Simulation summary

Crystal	Space group	System	Functional	Remark	Result	experiment
In$_3$Ga$_2$As$_5$	I$\bar{4}$m2	-1% biaxial strain parallel to (100)	GGA-PBE	-	c-axis length 29.83 Å; ρ 5.309 g cm⁻³; mean nearest-neighbor separation 2.578 Å; shortest Ga–X distance (X in the first shell) 2.510 Å; first-shell Ga bond distance (max.) 2.532 Å; strain along the (100) plane normal 0.649 %	-
PtCs2Br3F3	Fmm2	on the lattice of Cs2PtCl3F3	PBE0	-	theoretical band-gap energy 2.98 eV	-
YF$_3$	Pm$\bar{3}$m	-	GW (G₀W₀@PBE)	-	theoretical band-gap energy 10.74 eV	-
La2InAl2Sb	Imm2	-3% biaxial strain in the (001) plane	r²SCAN	-	elastic strain energy 16.97 meV per atom; average in-plane stress (tensile positive) -3.341 GPa	-
BaTiO3	Amm2	-	GGA-PBE	-	lowest optical-branch frequency at the BZ center (negative for an imaginary mode) -50.25 cm-1; ε$_∞$ (isotropic average) 5.559; long-wavelength index of refraction (isotropic average) 2.358	refractive index 2.395 (orthorhombic, at 589 nm, least principal value); BaTiO3 (P4mm): electronic permittivity 5.4
LuYO$_3$	P3m1	+1% strain along [11$\bar{2}$0], no Poisson relaxation	GGA-PBEsol	-	mean nearest-neighbor separation 2.235 Å; shortest Lu–X distance (X in the first shell) 2.151 Å	-
WCrN2	P3m1	on the lattice of WMoN2	GGA-PBEsol	-	total magnetic moment per atom 0.48 μB/atom	-
A7 Sb	-	+2% biaxial (0001) strain at constant perpendicular cell length	GGA-PBE	without LO-TO splitting	highest-frequency Γ mode without LO–TO splitting 141 cm-1	unstrained Sb (A7 (Sb-I), R-3m): highest zone-centre phonon 149.8 cm⁻¹ (300 K, Raman spectroscopy)
PdNiSn$_2$	P$\bar{3}$m1	-	GGA-PBE	-	average volume per atom 19.0 A^3/atom	-
Fe6PdNi	P4/mmm	-	WC	-	total magnetic moment per atom 2.08 μB/atom	-
rock-salt AgCl	Fm-3m	+1.6% uniaxial strain along [001]	GGA-PBE	-	lowest optical-branch frequency at the BZ center (negative for an imaginary mode) 71.63 cm-1; ε$_∞$ (isotropic average) 4.933; long-wavelength index of refraction (isotropic average) 2.221; optical birefringence (extraordinary minus ordinary) -0.038	unstrained AgCl (Fm-3m): electronic permittivity 4 (square of refractive index); unstrained AgCl (chlorargyrite, Fm-3m): refractive index 2.096 (at 486 nm)
WTeMo$_2$O$_{12}$	Imm2	-	DFT-LDA	-	a 7.518 Å; lattice constant b 7.522 Å; c-axis length 7.607 Å; ρ 5.367 g cm⁻³; mean nearest-neighbor separation 1.852 Å	-
CdS	P$\bar{6}$m2	-	PBEsol+D3(BJ)	doubtful	DOS near E$_F$ (about ±0.4 eV) 0.194 states/eV per atom	-
Li$_2$LuCl$_5$	I4/m	[110] axis strained uniaxially by -2.25%	WC	doubtful	electron effective mass 1.10 m₀	-
HfW$_2$CN$_2$	P$\bar{3}$m1	-	r²SCAN	-	DOS near E$_F$ (about ±0.2 eV) 0.430 states/eV per atom	-
Al$_3$BN$_4$	Pm	-	PET-OMat-S+D3(BJ) (machine-learned potential)	-	average volume per atom 9.2 A^3/atom	-
FeCoPtNi	Pmmm	[001] axis strained uniaxially by -0.8%	GGA-PBEsol	-	first-shell Co bond distance (max.) 2.570 Å	-
PbAl$_2$TiO$_6$	I$\bar{4}$2m	-	GGA-PBEsol	-	average volume per atom 10.1 A^3/atom	-
In$_2$SbBr	-	free-standing 2D crystal	HSE	doubtful	ionization potential 4.93 eV	-
ordered InTe0.25Se0.25S0.5	-	isolated sheet, +2% uniaxial strain in its plane, at right angles to a shortest lattice vector, other dimensions held	r²SCAN	doubtful	ionization potential 6.16 eV	-
Nb$_4$InC$_3$	P6$_3$/mmc	-	SevenNet-l3i5 (machine-learned potential)	-	average volume per atom 13.6 A^3/atom	-
TiOBr	-	free-standing 2D crystal	GGA-PBEsol	-	DOS near E$_F$ (about ±0.2 eV) 0.518 states/eV per atom	-
WMo2ReS8	Pmm2	-	PBE+D3(BJ)	-	DOS near E$_F$ (about ±0.4 eV) 0.237 states/eV per atom	-
Nb$_2$Mo$_2$Ge$_3$Si$_5$	Amm2	-	GGA-PBE	-	average volume per atom 15.0 A^3/atom	-
Mg$_2$AgLi	Fm$\bar{3}$m	at a pressure of 8 GPa	DFT-LDA	-	average volume per atom 15.3 A^3/atom	-
NaLiMn2Se4	Pm	-	LAK	-	DOS near E$_F$ (about ±0.2 eV) 0.355 states/eV per atom; spin polarization around the Fermi energy 100 %; maximum site-projected spin moment 4.216 Bohr magnetons	-
MgPbBi$_2$	P4/mmm	+2.4% biaxial strain parallel to (001)	DFT-LDA	-	DOS near E$_F$ (about ±0.2 eV) 0.472 states/eV per atom; average in-plane stress (tensile positive) 0.940 GPa	-
Ni3Cu3Al2	R-3m	-	GGA-PBE	-	average volume per atom 11.9 A^3/atom	-
BN	F$\bar{4}$3m	[111] axis strained uniaxially by -3%	GFN1-xTB (tight binding)	-	elastic strain energy 16.55 meV per atom; tension-positive uniaxial stress -30.58 GPa	-
θ-Al2O3	C2/m	+1% uniaxial strain along [010], other dimensions held	GGA-PBE	-	theoretical band-gap energy 4.38 eV	unstrained Al2O3 (θ, C2/m): band gap 7.4 eV
InAl$_2$Sb$_2$As	Imm2	-	PET-OMat-S (machine-learned potential)	without LO-TO splitting	highest-frequency Γ mode without LO–TO splitting 330 cm-1	-
rock-salt TiC	-	at a pressure of 7.5 GPa	MEAM (force field)	without LO-TO splitting	highest-frequency Γ mode without LO–TO splitting 688 cm-1	-